LiNb₃O₆ [Immm]
functional: r2SCAN+D4
atomic volume: 11.7 Å³/atom

NiAs-type NiSe
functional: r²SCAN
theoretical min. direct gap: 0.55 eV

Ag₂MoO₄ [Fd3̄m]
functional: GGA-PBE
calculated density: 5.94 g/cm^3
decomposition energy (negative if stable): 6 meV atom⁻¹
energy of cohesion: 4.58 eV/atom
measured: density 6.18 g/cm³ (cubic, 298 K)

Cs₄MgP₂ [R3̄m]
functional: r2SCAN+rVV10
atomic volume: 44.9 Å³/atom

ScMnP [P-62m]
functional: r²SCAN
total magnetic moment per atom: 0.97 μB per atom

RbBe₂AlF₈ [P3̄]
functional: r²SCAN
theoretical energy gap: 8.23 eV

Rb₅Mn₆F₁₇ [Cmmm]
functional: r2SCAN+U
calculated density: 4.23 g/cm^3
decomposition energy (negative if stable): 11 meV atom⁻¹

LaTe3 [Pm-3m]
functional: GGA-PBE
calculated density: 7.16 g/cm^3
decomposition energy (negative if stable): 351 meV atom⁻¹
energy of cohesion: 3.59 eV/atom
total density of states (TDOS) at EF: 0.76 per eV per atom
measured: LaTe3 (orthorhombic (pseudotetragonal), Cmcm): density 6.88 g/cm³

HfPtGa [P6₃mc]
functional: r²SCAN
atomic volume: 18.6 Å³/atom

V₂O₃ [C2/m]
functional: r2SCAN+U
atomic volume: 13.8 Å³/atom
measured: V2O3 (R-3c): volume 9.86 Å³/atom (diffraction)

Cs₂TeO₃ [P321]
functional: HSE
total magnetic moment per atom: 0.00 μB per atom

Tl₂SeO₃ [Cmc2₁]
functional: r²SCAN
atomic volume: 21.4 Å³/atom

Rb₂HfBi₂ [Ibam]
functional: r²SCAN
theoretical energy gap: 0.44 eV

half-Heusler LiMgSb [F-43m]
functional: HSE
theoretical energy gap: 1.66 eV

Li₂HfAs₂ [P3̄m1]
functional: r²SCAN
theoretical energy gap: 0.00 eV

WMn₂B₂ [Amm2]
functional: r²SCAN
total magnetic moment per atom: 0.00 μB per atom

Ba₃In₂O₅Cl₂ [I4/mmm]
functional: HSE
theoretical energy gap: 2.93 eV

ZnCoMnTe₃ [Imm2]
functional: r²SCAN
largest local moment: 4.32 μ_B
saturation magnetization: 0.00 T
energy gain of the FM state over the most stable alternative spin configuration: -131 meV per magnetic atom

RbLiZnS₂ [I4̄m2]
functional: GGA-PBE
formation energy from the elements: -1.14 eV/atom

Cr₂O₅ [C2/c]
functional: r2SCAN+U
largest local moment: 1.27 μ_B
saturation magnetization: 0.35 T
absolute spin polarisation at the Fermi level: 100 %
energy gain of the FM state over the most stable alternative spin configuration: 56.8 meV per magnetic atom

CuGaI₂Br₂ [P4̄]
functional: DD-r2SCANH with spin-orbit coupling
theoretical energy gap: 3.78 eV

Zn₂P₂Se₆ [R3̄]
functional: r2SCANh
atomic volume: 24.0 Å³/atom

TeOF₂ [Pnma]
functional: r2SCAN+rVV10
calculated density: 5.48 g/cm^3
decomposition energy (negative if stable): 17 meV atom⁻¹
energy of cohesion: 3.63 eV/atom

defect chalcopyrite ZnGa₂S₄ [I4̄]
functional: HSEsol
total magnetic moment per atom: 0.00 μB per atom